1. tetragonal MgO₃Zn₂ (I4̄m2, #119), +1% biaxial strain in the (100) plane: HSE06@PBE calculated energy gap 3.17 eV; vs experiment: MgO3Zn2 (alloy, P63mc): band gap = 3.99 eV (film, optical transmission)
2. monoclinic N₄Si₂Zr (P2₁/m, #11): HSE06@PBE calculated energy gap 3.30 eV
3. rhombohedral NNaO₃ (R3m, #160): GW (G0W0@PBE) calculated energy gap 6.82 eV
4. trigonal AlCu₂O₄Sc (P3̄m1, #164): DFT-r2SCAN calculated energy gap 2.10 eV
5. orthorhombic CCrS (Pmn2₁, #31), -1.5% uniaxial strain along [001]: DFT-r2SCAN calculated energy gap 0.00 eV
6. antifluorite Mg₂Sn (Fm3̄m, #225): DFT-r2SCAN (remark: doubtful: the gap is so narrow that the bands may be crossed or inverted) calculated energy gap 0.12 eV; vs experiment: band gap = 0.21 eV (antifluorite, 298 K)
7. rhombohedral BiIn₂Sb (R3m, #160), +1.6% biaxial strain in the (0001) plane: DFT (LDA) calculated energy gap 0.00 eV
8. orthorhombic ordered W₀.₇₅Mo₀.₂₅O₃ (Pmm2, #25), +3% uniaxial strain along [001]: HSE06@PBE calculated energy gap 2.00 eV
9. 3R-WS2 (R3m): HSE06@PBE calculated energy gap 1.37 eV; vs experiment: optical gap = 2.07 eV (3R)
10. tetragonal C₂Ca₃Hf₃Pb₂ (P4̄m2, #115), on the lattice of Ca3Hf3Sn2C2: WC calculated energy gap 0.00 eV
11. wurtzite InP, +2% biaxial strain in the (0001) plane, other dimensions held: HSE03 calculated energy gap 1.19 eV; vs experiment: InP (P63mc): band gap = 1.42 eV (nanostructure, 300 K, photoluminescence)
12. cubic AuMn (Pm3̄m, #221), on the lattice of MnPd: DFT-PBE calculated energy gap 0.00 eV; vs experiment: unstrained AuMn (phase not stated): band gap = 0 eV (metallic, no gap)
13. rhombohedral InTe (R3m, #160): HSE06@PBE calculated energy gap 0.85 eV; vs experiment: InTe (tetragonal TlSe-type, I4/mcm): band gap = 0.4 eV (77 K, scanning tunnelling spectroscopy)
14. orthorhombic NbO₆Pb₂Sc (Amm2, #38), -1.5% biaxial strain in the (001) plane: HSEsol calculated energy gap 3.78 eV; vs experiment: unstrained NbO6Pb2Sc (alloy, Pm-3m): band gap = 3.2 eV (optical absorption edge)
15. fluorite-type Al₂Cu, started as I4/mmm: DFT-PBEsol calculated energy gap 0.00 eV; vs experiment: Al2Cu (Al2Cu type, I4/mcm): band gap = 0 eV (a metal, no gap)
16. rhombohedral InO₃Sc (R3c, #161), -4.5% biaxial strain in the (0001) plane, other dimensions held: PBE0 calculated energy gap 5.55 eV
17. trigonal HfN₃NbZr (P3m1, #156), +4.5% uniaxial strain along [0001]: DFT-r2SCAN calculated energy gap 0.00 eV
18. trigonal InLiO₂ (P3m1, #156), on the lattice of LiGaO2: HSE06@PBE calculated energy gap 1.94 eV; vs experiment: InLiO2 (I41/amd): optical gap = 4.0 eV (from a Tauc plot, at an unstated temperature, by diffuse reflectance, on a powder)
19. zincblende Si₀.₅Ge₀.₅: DFT-PBE calculated energy gap 0.56 eV; vs experiment: Si0.5Ge0.5 (alloy, amorphous): optical gap = 1.45 eV (film, hydrogenated a-Si,Ge:H, about 50 at.% Ge, glow discharge, Tauc plot)
20. tetragonal F₄PbSr (P4/mmm, #123): HSE06@PBE calculated energy gap 5.59 eV
21. trigonal Cd₂HgSe₃ (P3m1, #156): DFT-r2SCAN calculated energy gap 0.28 eV
22. tetragonal GdLaO₆V₂ (P4/mmm, #123), at 4 GPa: HSEsol (remark: not the ground state) calculated energy gap 0.00 eV
23. orthorhombic HfN₃TiZr (Imm2, #44): AM05 calculated energy gap 0.00 eV
24. trigonal ordered AlP₀.₅As₀.₅ (P3m1, #156): GW (G0W0@PBE) calculated energy gap 2.42 eV
25. orthorhombic BaCaO₆Zr₂ (Pmm2, #25), on the lattice of BaSrZr2O6: HSE06@PBE calculated energy gap 5.13 eV
26. GaAlO3 (P21), -0.75% uniaxial strain along [100]: HSE06@PBE calculated energy gap 5.20 eV; vs experiment: GaAlO3 (alloy, R-3c): band gap = 6.45 eV (film, XPS energy-loss onset)
27. trigonal Au₆Cs₄S₅ (P31m, #157), at 2 GPa: GLLB-SC calculated energy gap 4.39 eV
28. ZnO (F-43m): vdW-DF calculated energy gap 1.01 eV; vs experiment: band gap = 3.27 eV (zinc blende)
29. CdZn2SSe2 (P3m1), at 1.5 GPa: DFT-PBEsol calculated energy gap 1.17 eV
30. ReS₄W, nanosheet, +2% uniaxial strain in its plane, at right angles to a shortest lattice vector: DFT-PBE calculated energy gap 0.00 eV
31. fergusonite YNbO4 (C2/c), -2.4% uniaxial strain along [100]: HSE06@PBE calculated energy gap 5.44 eV; vs experiment: unstrained YNbO4 (C2/c): band gap = 4.1 eV (powder, absorption edge and luminescence excitation)
32. tetragonal O₆Pb₂TaTi (I4/m, #87): DFT-PBE calculated energy gap 0.00 eV